Calculations on Pb7S2Se2Te3 (C2/m) with r2SCAN meta-GGA yield a volume per atom of 30.9 A^3/atom.
With r2SCAN meta-GGA, we obtain for Zr3TiSe8 (Cmmm) (-1.5% uniaxial strain along [010]) a volume per atom of 25.5 A^3/atom.
Calculations on InGa3BP5 (R3m) (-1.5% (11-20) biaxial strain) with r2SCAN meta-GGA yield a volume per atom of 19.2 A^3/atom.
With rVV10, we obtain for C5H6N2S4 (P-1) (pressure: 6 GPa) a volume per atom of 10.3 A^3/atom.
With DFT (PBEsol), we obtain for Ca3La6BC2Pb3 (C2/m) a volume per atom of 27.1 A^3/atom.
With SevenNet-0 (machine-learned potential), we obtain for InGa6Sb5As2 (R3m) (+3% biaxial strain in the (0001) plane) a volume per atom of 30.1 A^3/atom.
Calculations on NbWAl6 (Cmmm) with DFT (PBEsol) yield a volume per atom of 15.3 A^3/atom.
Calculations on KInS2 (Pna21) with r2SCAN meta-GGA yield a volume per atom of 28.6 A^3/atom. In experiments on KInS2 (C2/c), the volume is 27.91 Å³/atom (diffraction).
With HSE06 hybrid DFT, we obtain for TaPtSi (Pnma) (+0.75% biaxial strain in the (001) plane) a volume per atom of 15.1 A^3/atom.
With DFT (PBEsol), we obtain for InSbF6 (R-3) a volume per atom of 16.0 A^3/atom.
With r2SCAN meta-GGA, we obtain for MgBeSi2As4 (I-4) (-3% (001) biaxial strain) a volume per atom of 20.5 A^3/atom.
With mBEEF, we obtain for MgSnB4 (P6/mmm) a volume per atom of 10.7 A^3/atom.
Calculations on NaLaSn2O6 (P4/mmm) with DFT (PBEsol) yield a volume per atom of 13.2 A^3/atom.
With MACE-MPA-0 (machine-learned potential), we obtain for AgCu (P21/m) (uniaxial strain ε = -0.75% along [001]) a volume per atom of 15.1 A^3/atom.
With DFT (PBEsol), we obtain for FeRuAu2O8 (I-4) a volume per atom of 12.0 A^3/atom.
With r2SCAN meta-GGA, we obtain for Au5Al2 (C2/c) a volume per atom of 16.9 A^3/atom.